First-principles data

Crystal & Symmetry & Case & observed & Functional & Remark & Result \\
\hline
NiZnInBi & P3m1 & - & - & AM05 & - & density of states within about 0.2 eV of the Fermi level 0.397 states/eV per atom; mean Fermi velocity 8.045 10⁵ m/s \\
Ni & Fm-3m & (111) surface, 7.9 Å film & - & DFT (LDA) & - & density of states within about 0.2 eV of the Fermi level 1.733 states/eV per atom; spin polarisation near the Fermi level -80.73 %; largest spin moment on one atom 0.682 μB \\
TiNbO4 & Pnc2 & (010) surface, 4.7 Å film & - & DFT (r2SCAN) & - & density of states within about 0.2 eV of the Fermi level 0.293 states/eV per atom; spin polarisation near the Fermi level 80.57 %; largest spin moment on one atom 0.572 μB \\
MoTaS$_{4}$ & Pmmn & freestanding sheet, 1 layer & - & DFT (LDA) & - & density of states within about 0.2 eV of the Fermi level 0.446 states/eV per atom \\
CoNiAl2 & P21 & (100) surface, 4.6 Å film & - & DFT-PBEsol & doubtful & density of states within about 0.2 eV of the Fermi level 0.748 states/eV per atom \\
Nb$_{2}$CN(11$\bar{2}$0) & P3m1 & 6.6 Å film & - & DFT-PBE & - & density of states within about 0.2 eV of the Fermi level 0.566 states/eV per atom \\
fcc Co(001) & - & 5.2 Å film & - & DFT-PBE & - & density of states within about 0.2 eV of the Fermi level 1.480 states/eV per atom; spin polarisation near the Fermi level -79.61 %; largest spin moment on one atom 1.856 μB \\
PtBaSb(11$\bar{2}$0) & P$\bar{6}$m2 & 9.2 Å film & - & DFT (r2SCAN) & - & density of states within about 0.2 eV of the Fermi level 0.788 states/eV per atom \\
Mo$_{2}$ZrN$_{3}$(010) & Cmc2$_{1}$ & 22.5 Å film & - & BLYP & - & density of states within about 0.2 eV of the Fermi level 0.377 states/eV per atom \\
NiPtSi$_{2}$(110) & P4mm & 6.9 Å film & - & DFT-PBEsol & - & density of states within about 0.2 eV of the Fermi level 0.274 states/eV per atom \\
B31 RhGe(001) & - & 9.7 Å film & - & DFT-PBEsol & - & density of states within about 0.2 eV of the Fermi level 0.529 states/eV per atom \\
Sn$_{2}$CuAu & P$\bar{3}$m1 & - & - & PBE+D3 & - & density of states within about 0.2 eV of the Fermi level 0.320 states/eV per atom; mean Fermi velocity 11.41 10⁵ m/s \\
Al$_{4}$Mg(10$\bar{1}$1) & R$\bar{3}$m & 7.6 Å film & - & DFT (LDA) & doubtful & density of states within about 0.2 eV of the Fermi level 0.442 states/eV per atom \\
beta-brass (ZnCu) & - & - & - & DFT (LDA) & - & density of states within about 0.2 eV of the Fermi level 0.253 states/eV per atom; mean Fermi velocity 12.85 10⁵ m/s \\
WP & - & thin (100)-oriented layer, about 9 Å thick, with N for the outermost P & - & DFT-PBE & - & density of states within about 0.2 eV of the Fermi level 0.618 states/eV per atom \\
Ta$_{2}$AsP & P$\bar{6}$m2 & - & - & AM05 & - & density of states within about 0.2 eV of the Fermi level 0.157 states/eV per atom; mean Fermi velocity 3.299 10⁵ m/s \\
Mn3Ge & P63/mmc & - & ordered moment 2.2 μB (hexagonal, breathing kagome, for Mn, 10 K, polarized neutron diffraction) & DFT-PBEsol & - & density of states within about 0.2 eV of the Fermi level 1.152 states/eV per atom; spin polarisation near the Fermi level 46.71 %; largest spin moment on one atom 1.421 μB \\
HfSnGe$_{2}$(11$\bar{2}$0) & R3m & 4.3 Å film & - & DFT-PBE & doubtful: the cells may differ in a second way, such as a distortion that only some of them made, so their differences needn't come from the stated change & density of states within about 0.2 eV of the Fermi level 0.553 states/eV per atom \\
sudburyite (PdSb) & P6$_{3}$/mmc & (10$\bar{1}$0) surface plane, 10.7 Å film & - & DFT-PBE & doubtful & density of states within about 0.2 eV of the Fermi level 0.615 states/eV per atom \\
NbTi$_{5}$N$_{6}$(100) & C2/m & 19.1 Å film & - & DFT-PBEsol & - & density of states within about 0.2 eV of the Fermi level 0.431 states/eV per atom \\
Ir2P & Fm-3m & - & - & DFT-PBE & - & density of states within about 0.2 eV of the Fermi level 0.306 states/eV per atom; mean Fermi velocity 9.748 10⁵ m/s \\
frohbergite (FeTe$_{2}$) & - & (110) surface plane, 11.9 Å film & - & DFT (r2SCAN) & doubtful & density of states within about 0.2 eV of the Fermi level 0.731 states/eV per atom \\
Rh$_{3}$Si$_{2}$ & - & thin (0001)-oriented layer, about 10 Å thick, with Co for the outermost Rh & - & DFT-PBEsol & - & density of states within about 0.2 eV of the Fermi level 0.769 states/eV per atom; spin polarisation near the Fermi level -44.28 %; largest spin moment on one atom 0.601 μB \\
PdNiSi2 & Pmmn & (010) surface, 4.9 Å film & - & DFT (r2SCAN) & - & density of states within about 0.2 eV of the Fermi level 0.373 states/eV per atom \\